Calculated properties

Compound  Symmetry  System  lab value  Theory  Remark  V/N [Å³ per atom]
LiMnSb  P4/nmm  -  -  DFT-PBEsol  not the ground state  20.8
BiNiO3  Imma  -  -  SevenNet-l3i5 (machine-learned potential)  doubtful: it relaxed to a cell whose proportions differ from the given one's by over 8%  12.2
Ni3In2  P-3m1  -  -  DFT-PBEsol  -  15.2
Sn3Bi6SbAs2  C2/m  -  -  PET-MAD-S 1.6 (machine-learned potential)  -  30.2
CsBi4Te6  C2/m  -  volume 36.49 Å³/atom (293 K, diffraction)  DFT-HSE06  -  37.8
Pb3Sn2S2Te3  R3m  -  -  PET-OMat-S (machine-learned potential)  -  31.0
PtHgF6  R-3  +1.6% uniaxial strain along [0001]  -  DFT-HSE06  -  15.0
Cs2GaH4F  P4/mmm  -  -  DFT-PBEsol  -  19.6
VSn2PtS8  P2/m  -  -  rev-vdW-DF2  -  20.5
Ca2HgC3N6  C2/m  -  -  DFT-PBEsol  -  14.2
RuMoS4Cl  P4/nmm  -  -  rVV10  -  23.8
NbCu  P4/mmm  -  -  AM05  -  14.4